Computed values

Ti4FeZn (space group P4/mmm) / r2SCAN+rVV10 / V/N: 14.9 Å³/atom
Al4La (space group I4/mmm), lattice fixed to that of Mg4La / PBEsol / mean density of states in a window of roughly ±0.2 eV centred on E_F: 0.651 states/eV per atom / directionally averaged bare plasma frequency: 5.283 eV / orientation-averaged ρλ product: 11.71 10⁻¹⁶ Ω m² / basal-plane resistivity scaling figure of merit (ρ_0λ): 12.66 10⁻¹⁶ Ω m² / ρ_0 × λ (∥ c): 10.18 10⁻¹⁶ Ω m²
AlN (space group F-43m), +1.5% uniaxial strain along [111] / HSE06 / computed direct band gap: 5.407 eV; vs measured: AlN (F-43m): smallest direct gap 5.93 eV (film, spectroscopic ellipsometry)
ScGaAl2N4 (space group Pm) / PET-OMat-S (machine-learned potential) / V/N: 11.8 Å³/atom
In3GaAlP5 (space group Cm), at 4 GPa / GFN1-xTB (tight binding) / V/N: 23.1 Å³/atom
Hf2Zr2VMoNi2 (space group I4mm) / PBEsol+DMFT / max. long-lived d moment (PM state): 1.923 μ_B / maximum equal-time d-shell moment: 2.527 μ_B
Hf4PdCu (space group P4/mmm) / HSE06 / frequency of the lowest Γ-point optical mode (negative values denote imaginary frequencies): 51.28 cm⁻¹
Zn4Hf4Bi3Sb (space group I4mm) / PET-OMAD-S (machine-learned potential) / isotropic aggregate V_S: 1.818 km s⁻¹ / elastic-constant Debye temperature T_D: 217.4 K
KAlSeTe (space group I212121), +3.6% uniaxial strain along [010] / PBEsol+D3(BJ) / E_strained − E_unstrained: 5.072 meV/atom / axial stress under uniaxial loading (tensile positive): 1.571 GPa
Sn2GeSi (space group C2/m) / HISS / hole conductivity effective mass (directional harmonic mean): 0.092 mₑ
Ge5SSe3Te (space group R3m) / HSE06 / computed direct band gap: 0.860 eV
Y2RhAgAl4 (space group Amm2) / HSE06 (remark: doubtful: it includes the strain energy of another functional's geometry) / formation enthalpy: -0.73 eV per atom
CdHg3ZnSe5 (space group Imm2), at 4 GPa / B3PW91 / computed direct band gap: 0.903 eV
Ti3PtB4 (space group Pmmm) / optPBE-vdW / mean density of states in a window of roughly ±0.2 eV centred on E_F: 0.347 states/eV per atom
β-MoSi2, +2.4% biaxial strain parallel to (10-10) / HSE06 / computed direct band gap: 1.122 eV / E_strained − E_unstrained: 24.67 meV/atom / half-trace of the in-plane stress tensor (compression negative): 11.96 GPa
BaSnS2 (space group Pm) / PBEsol+D3 / hole conductivity effective mass (directional harmonic mean): 0.299 mₑ